When trigonal barium disilicide (P$\bar{3}$m1, #164) is calculated with DFT (PBEsol), the formation energy is -0.4 eV/atom. In experiments on BaSi2 (Pnma), the formation enthalpy is -140 kJ/mol, or -0.484 eV/atom (powder, Knudsen effusion vapour pressures).

We ran r2SCAN meta-GGA on GaAlRe₂Si₂ (P2₁/m, #11) (2:2 superlattice) and found that its formation energy is -0.4 eV/atom.

When B19 TiAu is calculated with AM05 (remark: doubtful: it includes the strain energy of another functional's geometry), the formation energy is -0.4 eV/atom.

When bismuth selenochloride (P6$_3$mc, #186) is calculated with HSE06+D3(BJ), the formation energy is -0.7 eV/atom.

When Pd$_4$Ag$_2$ZnHg (P4/mmm, #123) (superlattice period 1 + 1) is calculated with MACE-MPA-0 (machine-learned potential), the formation energy is -0.2 eV/atom.

When TaNi$_3$AlGa (Pmmm, #47) (superlattice period 2 + 2) is calculated with DFT (PBEsol), the formation energy is -0.4 eV/atom.

When Zr$_4$Ni (I4/m, #87) is calculated with MACE-MPA-0 (machine-learned potential), the formation energy is -0.1 eV/atom.

When ZrPt$_2$Ga (P6$_3$/mmc, #194) is calculated with mBEEF (remark: doubtful: it includes the strain energy of another functional's geometry), the formation energy is -1.2 eV/atom.

We ran DFT-LDA on TaTiIr$_{10}$ (Pmmm, #47) (superlattice period 1 + 1) (remark: doubtful: it includes the strain energy of another functional's geometry) and found that its formation energy is -0.4 eV/atom.

When HfPd$_2$Cu (P4/mmm, #123) is calculated with DFT-LDA (remark: doubtful: it includes the strain energy of another functional's geometry), the formation energy is -0.5 eV/atom.

When dimolybdenum carbide (P$\bar{3}$m1, #164) is calculated with r2SCAN+SOC, the formation energy is -0.1 eV/atom. Experiment gives Mo2C (phase not stated) a formation enthalpy of -10.9 kcal/mol, or -0.158 eV/atom (298 K).

When TaIr$_5$ (C2/m, #12) is calculated with PET-OMAD-S (machine-learned potential), the formation energy is -0.4 eV/atom.

We ran SCAN+rVV10 on MgCu$_2$SnSe$_2$S$_2$ (P2, #3) (superlattice period 1 + 1) (remark: doubtful: it includes the strain energy of another functional's geometry) and found that its formation energy is -0.6 eV/atom.

We ran r2SCAN meta-GGA on MgPbP2 (I-42d) and found that its formation energy is -0.2 eV/atom.

We ran BLYP on NiPtCu$_6$ (I4mm, #107) (superlattice period 1 + 1) (remark: doubtful: it includes the strain energy of another functional's geometry) and found that its formation energy is 0.0 eV/atom.

When Li2WS3 (R-3c) is calculated with r2SCAN meta-GGA, the formation energy is -0.9 eV/atom.

We ran BLYP on HfNb2 (Cmcm) (remark: doubtful: it includes the strain energy of another functional's geometry) and found that its formation energy is 0.1 eV/atom.

When Mg$_4$ZnHgAs$_4$ (P3m1, #156) (superlattice period 2 + 2) is calculated with DFT (PBEsol), the formation energy is -0.4 eV/atom.

When NbIn (R-3m) is calculated with DFT (PBEsol), the formation energy is 0.2 eV/atom.

When Co2AlSi2 (P-3m1) is calculated with DFT (PBEsol), the formation energy is -0.6 eV/atom.

When LuTaN$_2$ (P6$_3$/mmc, #194) is calculated with DFT-LDA (remark: doubtful: it includes the strain energy of another functional's geometry), the formation energy is -1.9 eV/atom.

When potassium peroxide (Cmce, #64) is calculated with PBEsol+D3(BJ) (remark: doubtful: it includes the strain energy of another functional's geometry), the formation energy is -1.2 eV/atom. Measurements on it find a formation enthalpy of -495.8 kJ/mol for K2O2 (298 K).

We ran SevenNet-l3i5 (machine-learned potential) on ScHfRuCo (P4mm) and found that its formation energy is -0.6 eV/atom.

When Ti$_4$ZnRh (P4/mmm, #123) (superlattice period 1 + 1) is calculated with SCAN (remark: doubtful: it includes the strain energy of another functional's geometry), the formation energy is -0.5 eV/atom.

We ran MACE-MPA-0 (machine-learned potential) on RuPtCoNi$_2$Al$_3$ (R3m, #160) (superlattice period 2 + 2) and found that its formation energy is -0.5 eV/atom.

We ran MS-PBEl on SrNi$_3$ (R$\bar{3}$m, #166) (remark: doubtful: it includes the strain energy of another functional's geometry) and found that its formation energy is 0.0 eV/atom.

When SrAgBi (P6$_3$mc, #186) is calculated with r2SCAN meta-GGA, the formation energy is -0.7 eV/atom.

When Ir2Rh4Al3Ga3 (Pmmm) (1 + 1 superlattice) is calculated with HSE06 hybrid DFT, the formation energy is -1.1 eV/atom.

We ran DFT (PBEsol) on Sc$_2$RuCu (Fm$\bar{3}$m, #225) and found that its formation energy is -0.4 eV/atom.

When CaPbTl$_2$Se$_2$Br$_2$ (R3m, #160) (superlattice period 2 + 2) is calculated with rev-vdW-DF2, the formation energy is -1.1 eV/atom.

When KInSb (C2/m, #12) is calculated with DFT (PBEsol), the formation energy is -0.3 eV/atom.

We ran PET-OMAD-S (machine-learned potential) on BaPt$_2$Ag$_2$Au (Cccm, #66) and found that its formation energy is -0.3 eV/atom.